{"formula": "LaRhC₂", "sg": "Amm2", "xc": "r2SCAN+rVV10", "mean atomic volume [Å³/atom]": 14.9}
{"formula": "Ba₄Ir₄B₃", "sg": "Cm", "xc": "r2SCAN meta-GGA", "mean atomic volume [Å³/atom]": 21.7}
{"formula": "ZnInPS", "sg": "R3m", "xc": "HSE06 hybrid DFT", "mean atomic volume [Å³/atom]": 23.1}
{"formula": "Sc₂NiPt", "sg": "Fm3̄m", "xc": "r2SCAN, from the optical spectrum", "Drude plasma frequency [eV]": 6.09}
{"formula": "thortveitite-type magnesium pyroarsenate", "xc": "r2SCAN meta-GGA", "electron density-of-states effective mass [m_e]": 0.42, "m*e along the lightest axis [m_e]": 0.38, "electron effective mass in the heaviest direction [m_e]": 0.47, "energy separation to the next conduction band at the CBM [eV]": 3.58, "hole density-of-states effective mass [m_e]": 3.21, "lowest hole effective mass in any crystal direction [m_e]": 1.19}
{"formula": "Ag2Te", "sg": "C2/c", "case": "no spin", "xc": "HSE06 hybrid DFT", "mean atomic volume [Å³/atom]": 32.2, "expt.": "Ag2Te (P21/c): volume 22.58 Å³/atom (295 K, diffraction)"}
{"formula": "Li2TiTeO6", "sg": "Pnn2", "xc": "HSE06 hybrid DFT", "theoretical minimum direct band gap [eV]": 4.23, "expt.": "band gap 3.67 eV"}
{"formula": "A15 Nb₃Si", "sg": "Pm3̄n", "xc": "r2SCAN meta-GGA", "mean atomic volume [Å³/atom]": 16.5, "expt.": "Nb3Si (Pm-3m): volume 18.79 Å³/atom (diffraction)"}
{"formula": "NaLuSi", "sg": "F4̄3m", "xc": "r2SCAN meta-GGA", "mean atomic volume [Å³/atom]": 25.5}
{"formula": "Li₂CdSnTe₄", "sg": "I4̄", "xc": "r2SCAN+rVV10", "ρ_calc [g/cm³]": 4.80, "ΔE vs. competing phases [meV/atom]": 2, "cohesive energy per atom [eV/atom]": 2.90}
{"formula": "CaPd₂Tl", "sg": "Fm3̄m", "xc": "r2SCAN meta-GGA", "mean atomic volume [Å³/atom]": 19.5}
{"formula": "Cs4BaI6", "sg": "I4/mmm", "xc": "r2SCAN meta-GGA", "theoretical minimum direct band gap [eV]": 3.78}
{"formula": "YCo₂Ge₂", "sg": "I4/mmm", "xc": "r2SCAN meta-GGA", "root-mean-square band velocity at EF [10⁵ m/s]": 4.44, "anisotropy ratio of the plasma frequency (max/min)": 1.59}
{"formula": "ReBeB₂", "sg": "P6̄m2", "xc": "r2SCAN meta-GGA", "magnetization M [μB/atom]": 0.00}
{"formula": "TcIrPtBe", "sg": "P4mm", "xc": "r2SCAN meta-GGA", "ρ_calc [g/cm³]": 16.16, "ΔE vs. competing phases [meV/atom]": 100, "cohesive energy per atom [eV/atom]": 6.17, "DOS at the Fermi level [per eV per atom]": 0.38}
{"formula": "YAsPoTe₃", "sg": "P4mm", "xc": "r2SCAN+D4", "ρ_calc [g/cm³]": 7.02, "ΔE vs. competing phases [meV/atom]": 88, "DOS at the Fermi level [per eV per atom]": 0.24}
{"formula": "HfAs₂Se₂", "sg": "P3̄m1", "xc": "r2SCAN+D4", "mean atomic volume [Å³/atom]": 25.4}
{"formula": "CuSeCN", "sg": "P63mc", "xc": "r2SCAN+D4", "smallest energy separation to the next band among states near the valence band maximum [eV]": 0.00, "lowest hole effective mass in any crystal direction [m_e]": 0.76, "maximum eigenvalue of the hole effective-mass tensor [m_e]": 0.88, "energy separation between the highest and second-highest valence bands at the VBM k-point [eV]": 0.00}
{"formula": "LiBa₂Bi₃", "sg": "P4/nmm", "xc": "r2SCAN+rVV10", "mean atomic volume [Å³/atom]": 34.5}
{"formula": "CaB2O4", "sg": "Pbcn", "case": "compare: structure", "xc": "DFT (PBEsol)", "V0 (PBEsol) [Å³/atom]": 10.93, "E_form at the PBEsol level [eV/atom]": -2.760, "expt.": "volume 10.98 Å³/atom (diffraction), formation enthalpy -2077 kJ/mol (298 K)"}
{"formula": "Sr₆Hg₄Si", "sg": "P4/mmm", "xc": "linear response in r2SCAN", "EPC constant λ calculated with r2SCAN": 0.36}
{"formula": "PtAuZn₂", "sg": "P4/mmm", "xc": "r2SCAN meta-GGA", "current spin polarization P (majority minus minority) [%]": 0.0}
{"formula": "PbSnCl₄", "sg": "P2₁/m", "xc": "r2SCAN+rVV10", "frequency of the lowest Γ-point optical mode [1/cm]": -18, "top of the phonon spectrum at Γ with the LO–TO correction applied [1/cm]": 253}
{"formula": "lanthanum stannate", "sg": "Fd3̄m", "xc": "r2SCAN meta-GGA", "maximum eigenvalue of the hole effective-mass tensor [m_e]": 1.97, "energy separation between the highest and second-highest valence bands at the VBM k-point [eV]": 0.00, "minimum interband spacing to the next-higher band over near-edge electron states [eV]": 1.67, "smallest energy separation to the next band among states near the valence band maximum [eV]": 0.00, "magnitude of the exchange splitting of the conduction band edge [eV]": 0.00, "abs(Ev↑ − Ev↓) [eV]": 0.00}